First-principles data

Q: What does hybrid DFT (HSE06) give for Ge4S7Se (space group P3m1, No. 156) (+1% biaxial strain in the (0001) plane) (remark: doubtful: the step to a band edge, which was taken from another method's bands, may not hold here)?
A: The theoretical VBM–CBM gap is 0.61 eV.

Q: What does DFT (r2SCAN) give for B3 AlP (+1.6% biaxial strain in the (001) plane)?
A: The theoretical VBM–CBM gap is 1.74 eV.
In the lab, unstrained AlP (F-43m) shows a band gap of 2.45 eV (300 K).

Q: What does DFT (LDA) give for Pb3HfTi2O9 (lead hafnium titanium oxide) (space group Cmmm, No. 65)?
A: The theoretical VBM–CBM gap is 2.02 eV.

Q: What does GW (G0W0 from PBE) give for Rb2Mg2SbBi (space group P4mm, No. 99)?
A: The theoretical VBM–CBM gap is 0.97 eV.

Q: What does BLYP give for cubic HfPbO3?
A: The theoretical VBM–CBM gap is 2.50 eV.
Measurements on HfPbO3 (perovskite, Pbam) find a band gap of 3.4 eV (optical measurement).

Q: What does DFT-PBEsol give for NbRuCoAl (space group P4mm) (-2.4% biaxial strain in the (001) plane, other dimensions held)?
A: The theoretical VBM–CBM gap is 0.00 eV.

Task: estimate the PBE+D3(BJ) result for K2AgLuCl6 (potassium silver lutetium chloride) (space group Fm-3m, No. 225).
Answer: theoretical VBM–CBM gap 3.48 eV

Q: What does HSE06@PBE give for W2Se3Te (space group P3m1, No. 156) (+3% biaxial strain in the (0001) plane)?
A: The theoretical VBM–CBM gap is 0.95 eV.

Task: estimate the GW (G0W0 from PBE) result for HfSnO4 (hafnium tin oxide) (space group Cmmm, No. 65) (+0.8% biaxial strain in the (010) plane).
Answer: theoretical VBM–CBM gap 3.85 eV

Q: What does DFT-PBE give for Y3ScO6 (yttrium scandium oxide) (space group R3, No. 146)?
A: The theoretical VBM–CBM gap is 4.63 eV.

Task: estimate the HSE06@PBE result for Mg4GeSiO8 (space group P3m1, No. 156) (-1.6% uniaxial strain along [0001]).
Answer: theoretical VBM–CBM gap 6.02 eV

Task: estimate the revTPSS result for YTaO4 (yttrium tantalum oxide) (space group C2/m, No. 12) (-3% uniaxial strain along [100]).
Answer: theoretical VBM–CBM gap 3.76 eV
As measured, unstrained YTaO4 (phase not stated) has an optical gap of 5.0 eV (luminescence excitation spectrum).

Task: estimate the HSE06@PBE result for orthorhombic ZnGeN2 (space group Pna21).
Answer: theoretical VBM–CBM gap 2.99 eV
As measured, ZnGeN2 (Pna21) has a band gap of 3.2 eV.

Q: What does HSEsol give for Ga5P3As2 (space group R3m, No. 160)?
A: The theoretical VBM–CBM gap is 1.66 eV.
Experiment gives GaAs0.4P0.6 (alloy, F-43m) a band gap of 2.1 eV (300 K).

Q: What does HSE06@PBE give for In2AlGaO6 (indium aluminum gallium oxide) (space group Cm, No. 8) (-4.5% biaxial strain in the (100) plane, other dimensions held)?
A: The theoretical VBM–CBM gap is 4.30 eV.

Q: What does DFT (r2SCAN) give for HfZr (space group P-6m2) (+1% biaxial strain in the (0001) plane)?
A: The theoretical VBM–CBM gap is 0.00 eV.

Q: What does DFT (r2SCAN) give for CdCl2-type NiCl2 (space group R-3m, No. 166) (-2% biaxial strain in the (0001) plane)?
A: The theoretical VBM–CBM gap is 2.15 eV.
In experiments on unstrained NiCl2 (R-3m), the band gap is 4.7 eV.

Task: estimate the HSE06@PBE result for a sheet of LaTe2I2.
Answer: theoretical VBM–CBM gap 1.76 eV

Q: What does HSE06@PBE give for AlGa3InY3N8 (space group Pm, No. 6)?
A: The theoretical VBM–CBM gap is 2.14 eV.

Q: What does r2SCAN+D4 give for Al3B2P3Sb2 (space group R3m) (at 4 GPa)?
A: The theoretical VBM–CBM gap is 0.00 eV.

Task: estimate the revTPSS result for Sn5Si3C4 (space group Pm, No. 6) (on the lattice of Ge5Si3C4).
Answer: theoretical VBM–CBM gap 0.00 eV

Task: estimate the DFT (LDA) result for a sheet of GeSc2Te4.
Answer: theoretical VBM–CBM gap 0.00 eV

Task: estimate the GW (G0W0 from PBE) result for InAlN2 (indium aluminum nitride) (space group P3m1, No. 156) (+1.5% biaxial strain in the (0001) plane, other dimensions held).
Answer: theoretical VBM–CBM gap 1.45 eV
Measurements on Al0.5In0.5N (alloy, wurtzite, P63mc) find an optical gap of 2.56 eV (film, sputtered on sapphire, degenerate n-type 10^20-10^21 cm-3, Burstein-Moss shifted).

Q: What does WC give for ScMg2Se3F (space group P-6m2) (+1.5% biaxial strain in the (0001) plane)?
A: The theoretical VBM–CBM gap is 1.65 eV.

Q: What does revTPSS give for HfZrO4 (hafnium zirconium oxide) (space group P-4m2, No. 115)?
A: The theoretical VBM–CBM gap is 4.35 eV.

Task: estimate the hybrid DFT (HSE06) result for Mg2GeSnO6 (space group Cc) (+1% biaxial strain in the (100) plane).
Answer: theoretical VBM–CBM gap 3.82 eV

Q: What does r2SCAN0 give for ZrHfSiO6 (space group P2)?
A: The theoretical VBM–CBM gap is 7.24 eV.

Task: estimate the DFT (LDA) result for YTe (yttrium telluride) (space group P63/mmc, No. 194).
Answer: theoretical VBM–CBM gap 0.00 eV
As measured, YTe (Fm-3m) has a band gap of 0 eV (a metal, no gap).

Task: estimate the hybrid DFT (HSE06) result for a sheet of GeSb2Te4.
Answer: theoretical VBM–CBM gap 0.67 eV

Task: estimate the DFT (LDA) result for MoSSe (space group P-3m1, No. 164) (-3% biaxial strain in the (0001) plane).
Answer: theoretical VBM–CBM gap 0.56 eV
Measurements on MoSSe (P3m1) find a band gap of 1.96 eV (film, 1 layer, 13 K, scanning tunnelling spectroscopy).

Task: estimate the PBE+D3 result for Zn2SSe (space group P-4m2, No. 115).
Answer: theoretical VBM–CBM gap 1.62 eV

Task: estimate the DFT-PBE result for ScBN2 (space group P3m1, No. 156).
Answer: theoretical VBM–CBM gap 1.99 eV